{"compound": "pyrite-type palladium disulfide", "space_group": "Pa-3", "method": "r²SCAN", "calculated band gap [eV]": 0.00, "experiment": "PdS2 (Pbca): band gap 0.8 eV (powder, upper end of quoted experimental range 0.7-0.8 eV)"}
{"compound": "BiAs2SbSe3Te3", "system": "ultrathin sheet", "method": "revPBE", "remark": "doubtful", "electron affinity [eV]": 4.48}
{"compound": "(11-20)-oriented PdPtSbBi surface", "space_group": "P3m1", "system": "4.2 Å thick", "method": "MACE-MPA-0 (machine-learned potential)", "surface energy [J/m2]": 0.48}
{"compound": "beta-manganese pyrovanadate", "space_group": "C2/m", "system": "neutral Vac_O (2-fold site), 33-atom simulation cell", "method": "PBE", "mean outward shift of the defect site's first shell of neighbours [Å]": 0.441, "largest shift of a host atom [Å]": 0.444}
{"compound": "tungsten molybdenum oxide (WMoO6)", "space_group": "P4cc", "system": "Ta_W, 1/4 substitution", "method": "r²SCAN", "remark": "doubtful: the moment doesn't fit the electron count, so bands are partly filled on this k-mesh", "net spin moment of the cell [μB]": 0.556, "largest spin moment on one atom [μB]": 0.070}
{"compound": "Mo4Se5S3", "space_group": "P1", "system": "neutral Se-on-Mo antisite (site 4 of 4), 24-atom cell, from the pure elements", "method": "PBE+D3(BJ)", "remark": "doubtful: it relaxed to a cell whose proportions differ from the given one's by over 8%", "defect formation energy [eV]": 5.45}
{"compound": "titanium niobium aluminum carbide (TiNb3Al2C2)", "space_group": "P3m1", "method": "LDA", "density of states within about 0.4 eV of the Fermi level [states/eV per atom]": 0.355}
{"compound": "magnesium gallium aluminum oxide (MgGaAlO4)", "space_group": "Imma", "system": "neutral V_Ga, 28-atom cell, chemical potentials of the pure elements", "method": "revPBE", "remark": "doubtful: it includes the strain energy of another functional's geometry", "defect formation energy [eV]": 8.65}
{"compound": "cobalt nickel silicide (CoNiSi4)", "space_group": "R-3m", "method": "SevenNet-0 (machine-learned potential)", "volume [Å³/atom]": 13.1}
{"compound": "magnesium cadmium zinc oxide (Mg2CdZn3O6)", "space_group": "R3", "method": "LAK", "remark": "doubtful: it includes the strain energy of another functional's geometry", "energy of mixing from MgZnO2 and CdZnO2 in the P3m1 structure [meV/atom]": -7.057}
{"compound": "(11-20)-oriented intermetallic NbAlMo surface", "space_group": "P3m1", "system": "11.3 Å thick", "method": "PBEsol", "mean distance to the nearest neighbour [Å]": 2.651, "distance between the film's outermost nuclei [Å]": 9.035, "shortest distance between two atoms [Å]": 2.568}
{"compound": "Sn3Si3C2Ge4", "space_group": "Pmm2", "method": "PBE", "density of states within about 0.4 eV of the Fermi level [states/eV per atom]": 0.163}